Calculations on monoclinic Na2Bi4O7 (C2/c, monoclinic) with r²SCAN yield a shear modulus of 12 GPa and a Young's modulus of 28 GPa.
Calculations on AcBi (Fm-3m) with r²SCAN (remark: metallic, and in good metals electrons carry most of the heat) yield a Debye mean of the sound speeds of 1.98 km/s, a highest sound speed in any direction of 3.62 km/s, a lowest sound speed in any direction of 1.50 km/s, an acoustic impedance of a polycrystal of 27.6 MRayl and a least lattice thermal conductivity at 300 K by Cahill's model of 0.31 W/(m K).
Calculations on cubic Y3Ni3Sb4 (I-43d, cubic) with PBEsol yield a density of 7.54 g/cm³, an energy above competing phases of 13 meV/atom and a states at Fermi level of 0.53 per eV per atom.
With r2SCAN+rVV10, we obtain for rhombohedral HgCd4Te5 (R3m, rhombohedral) a lattice thermal conductivity along a at 300 K by the Boltzmann equation in r2SCAN of 1.60 W/(m K), a lattice thermal conductivity along b at 300 K by the Boltzmann equation in r2SCAN of 1.60 W/(m K), a lattice thermal conductivity along c at 300 K by the Boltzmann equation in r2SCAN of 1.06 W/(m K), a free path beyond which half of the heat is carried at 300 K by the Boltzmann equation in r2SCAN of 22.2 nm, a mean lattice thermal conductivity with one isotope of each element at 300 K by the Boltzmann equation in r2SCAN of 1.43 W/(m K) and a share of the heat-carrying phonons' scattering that is by four-phonon collisions at 300 K by the Boltzmann equation in r2SCAN of 38.6 %.
Experiment gives NiFe2O4 (alloy, Fd-3m) a highest zone-centre phonon of 705 cm⁻¹ (295 K, polarized Raman). Calculations on inverse spinel NiFe2O4 (Imma) with r2SCAN+U (remark: without LO-TO splitting) yield a highest zone-center phonon frequency of 701 cm⁻¹.
In experiments on NaGaSi2O6 (C2/c), the volume is 10.40 Å³/atom (145 K, diffraction). Calculations on monoclinic NaGaSi2O6 (C2/c, monoclinic) with r²SCAN yield a volume of 10.4 Å³ per atom.
Calculations on triclinic ZnIn3AsSe4 (P1, triclinic) with r²SCAN yield a lattice thermal conductivity in its best direction at 300 K by the Boltzmann equation in r2SCAN of 5.82 W/(m K).
Calculations on URuSi (Pnma) with r²SCAN yield a largest atomic moment of 1.89 μB, a magnetisation of 0.00 T, a size of the spin polarisation at Fermi level of 0.00 % and a lead of parallel spins over the best other order of -15 meV per magnetic atom.
With r2SCAN, for one domain at 0 K, we obtain for cubic Bi12GeO20 (I23, cubic) a size of the longitudinal piezoelectric coefficient d along c of 0.0 pC/N.
Calculations on the (0001) surface plane of rhombohedral Bi10Te3 (R-3m, rhombohedral) with r2SCAN+rVV10 yield a work function of 4.11 eV.
With r2SCAN+rVV10, we obtain for orthorhombic CsBi3Se5 (Pnma, orthorhombic) a formation energy of -0.68 eV per atom.
Calculations on the (221) surface plane of A15 Ta3Sb with r²SCAN yield a surface energy of 2.14 J/m².